PBEsol run on tetragonal Cu2I4Ni [I-42m] finished: density ρ = 5.858 g/cm^3, mean NN distance = 2.520 Å, cell parameter a = 5.835 Å, c-axis lattice parameter = 11.55 Å, average Ni-site bond length (4 nearest neighbors) = 2.507 Å
PBEsol run on TiGe3 [I4/mmm] finished: density ρ = 6.680 g/cm^3, mean NN distance = 2.695 Å, cell parameter a = 3.812 Å, c-axis lattice parameter = 9.095 Å, average Ge-site bond length (12 nearest neighbors) = 2.876 Å
r²SCAN run on hexagonal ordered W0.5Mo0.5C [P-6] finished: density ρ = 11.40 g/cm^3, mean NN distance = 2.056 Å, cell parameter a = 5.194 Å, c-axis lattice parameter = 5.684 Å, Mo-site bond distance averaged over the first neighbor shell = 2.081 Å
HSE06 run on CsRbThSrS4 [P2/m] finished: density ρ = 4.387 g/cm^3, mean NN distance = 2.984 Å, cell parameter a = 7.499 Å, cell parameter along the b axis = 4.297 Å, c-axis lattice parameter = 8.190 Å, cell angle beta (conventional cell) = 107.1 deg
r²SCAN run on cubic Au3BLa [Pm-3m] finished: density ρ = 12.83 g/cm^3, mean NN distance = 2.478 Å, cell parameter a = 4.576 Å, average Au-site bond length (2 nearest neighbors) = 2.288 Å
r²SCAN run on rhombohedral AuLaPd2 [R3m] finished: density ρ = 10.56 g/cm^3, mean NN distance = 2.770 Å, cell parameter a = 4.581 Å, c-axis lattice parameter = 14.24 Å, Pd-site bond distance averaged over the first neighbor shell = 2.854 Å
r²SCAN run on monoclinic Na2Se5 [C2/m] finished: density ρ = 4.122 g/cm^3, mean NN distance = 2.604 Å, cell parameter a = 9.338 Å, cell parameter along the b axis = 7.960 Å, c-axis lattice parameter = 5.178 Å, cell angle beta (conventional cell) = 112.7 deg
r²SCAN run on orthorhombic copper germanium telluride [Imm2] finished: density ρ = 6.012 g/cm^3, mean NN distance = 2.566 Å, cell parameter a = 4.288 Å, cell parameter along the b axis = 12.65 Å, c-axis lattice parameter = 5.932 Å, average Te-site bond length (4 nearest neighbors) = 2.594 Å; vs lab value: a = 4.212 Å (X-ray powder diffraction, on the paper's own axes); Cu2GeTe3 (phase not stated): density = 5.92 g/cm³
r²SCAN run on orthorhombic AuMo2Pt [Cmmm] finished: density ρ = 15.49 g/cm^3, mean NN distance = 2.722 Å, cell parameter a = 5.444 Å, cell parameter along the b axis = 8.427 Å, c-axis lattice parameter = 2.728 Å, average Mo-site bond length (12 nearest neighbors) = 2.812 Å
r²SCAN run on orthorhombic ordered Rb0.6Na0.4I [Immm] finished: density ρ = 3.719 g/cm^3, mean NN distance = 3.396 Å, cell parameter a = 4.572 Å, cell parameter along the b axis = 6.327 Å, c-axis lattice parameter = 28.92 Å, average Na-site bond length (5 nearest neighbors) = 3.138 Å
r2SCAN+D3(BJ) run on triclinic ordered Al0.25Ga0.75Se2 [P1] finished: density ρ = 4.661 g/cm^3, mean NN distance = 2.368 Å, cell parameter a = 6.215 Å, cell parameter along the b axis = 6.913 Å, c-axis lattice parameter = 8.264 Å, mean Ga–neighbor distance (4 nearest neighbors) = 2.438 Å
r²SCAN run on hexagonal Ag3Mg [P63/mmc] finished: density ρ = 8.267 g/cm^3, mean NN distance = 2.909 Å, cell parameter a = 5.821 Å, c-axis lattice parameter = 4.763 Å, average Mg-site bond length (12 nearest neighbors) = 2.913 Å
r²SCAN run on SrYSi4 [I-4m2] finished: density ρ = 3.781 g/cm^3, mean NN distance = 2.575 Å, cell parameter a = 4.356 Å, c-axis lattice parameter = 13.37 Å, average Si-site bond length (3 nearest neighbors) = 2.378 Å
r²SCAN run on cubic Ag3Pt [Pm-3m], uniaxial strain ε = +2% along [001] finished: density ρ = 12.90 g/cm^3, mean NN distance = 2.842 Å, minimum first-shell distance around Pt = 2.842 Å, d_max from Pt to its first coordination shell = 2.882 Å, average transverse strain = -0.785 %
HSE06 run on tetragonal Ga2GeSe [I-42d] finished: density ρ = 5.029 g/cm^3, mean NN distance = 2.467 Å, cell parameter a = 5.750 Å, c-axis lattice parameter = 11.63 Å, mean Se–neighbor distance (4 nearest neighbors) = 2.569 Å
PBEsol run on Ca3As2 [P-3m1] finished: density ρ = 3.317 g/cm^3, mean NN distance = 2.936 Å, cell parameter a = 4.835 Å, c-axis lattice parameter = 6.677 Å, average As-site bond length (8 nearest neighbors) = 3.098 Å; vs lab value: Ca3As2 (phase not stated): density = 3.031 g/cm³ (298 K)